NaPCO (R3m) by vdW-DF-C09 → hole conductivity effective mass (directional harmonic mean) 1.213 m0
AlBN2 (R3m) by PBEsol → volume per atom 8.2 A^3/atom
TaTiC$_2$ (tantalum titanium carbide) (P-6m2, hexagonal) by r2SCAN+SOC → DOS near E$_F$ (about ±0.2 eV) 0.273 states/eV per atom, Fermi-surface average of v$_F$ 6.273 10⁵ m/s
Na$_2$O (sodium oxide) (Fm-3m, cubic), uniaxial strain ∥ [001]: -3% by LAK → energy difference ΔE with respect to the unstrained lattice 3.711 meV atom⁻¹, σ (uniaxial, tension positive) -2.821 GPa
wurtzite BP (P6$_3$mc, hexagonal), biaxial ε$_∥$ = -3.6%, (11-20) plane by PBEsol → bulk modulus B 213 GPa [expt.: unstrained BP (zinc blende, F-43m): bulk modulus 173 GPa (elastic measurements)]
HfRuNiSi2 (I-4m2) by PBE → calculated energy gap 0.00 eV
zinc-blende GaP, biaxial ε$_∥$ = -0.8%, (001) plane by PBE → hole conductivity effective mass (directional harmonic mean) 0.200 m0, energy difference ΔE with respect to the unstrained lattice 1.128 meV atom⁻¹, mean in-plane stress (negative in compression) -1.094 GPa [expt.: unstrained GaP (F-43m): hole mass 0.67 m_e (300 K)]
intermetallic AuCuSn$_2$ (P-3m1, trigonal) by r2SCAN → lowest Γ-point phonon frequency excluding acoustic modes (imaginary reported as negative) 80.72 1/cm
intermetallic Ru$_3$Rh (P-6m2, hexagonal) by r2SCAN → DOS near E$_F$ (about ±0.2 eV) 0.817 states/eV per atom, Fermi-surface average of v$_F$ 5.571 10⁵ m/s
ZrHfC$_2$ (zirconium hafnium carbide) (P4/mmm, tetragonal) by PBEsol → basal-plane ρλ 29.99 10⁻¹⁶ Ω m², ρ$_0$ × λ (∥ c) 29.16 10⁻¹⁶ Ω m², Hill-averaged Poisson ratio 0.204, speed of sound (longitudinal, polycrystalline) 7.022 km/s, transverse elastic wave velocity in the polycrystal 4.284 km/s, Debye temperature derived from elastic moduli 607.4 K
BaAlSi (barium aluminum silicide) (P-6m2, hexagonal) by PBEsol → bulk modulus B 52 GPa
intermetallic TiNb$_3$ (P4/mmm, tetragonal) by r2SCAN → ρ$_0$ × λ (∥ c) 5.941 10⁻¹⁶ Ω m²
B1 AgCl, under an applied pressure of 2 GPa by PBEsol → hole conductivity effective mass (directional harmonic mean) 0.604 m0, G$_{VRH}$ 7.87 GPa, isotropic Young's modulus in the Voigt–Reuss–Hill (VRH) scheme 22.74 GPa, elastic tensor component C$_{11}$ 96.99 GPa, elastic tensor component C$_{12}$ 52.38 GPa [expt.: AgCl (Fm-3m) at ambient pressure: Young's modulus 19.99 GPa (single crystal), C11 60.5 GPa (single crystal), C12 39.08 GPa (single crystal, 20 K, ultrasonic); AgCl (rock salt, Fm-3m) at ambient pressure: shear modulus 7.94 GPa (295 K, Hill average of single-crystal elastic constants, ultrasonic pulse)]
Cs$_2$AgSbCl$_6$ double perovskite, under an applied pressure of 2 GPa by PBE → calculated energy gap 1.20 eV
NbVCN (P3m1, trigonal) by r2SCAN → volume per atom 10.1 A^3/atom
Ta3VC2 (P3m1) by PET-MAD-S 1.6 (machine-learned potential) (remark: without LO-TO splitting) → highest Γ-point phonon frequency 628 1/cm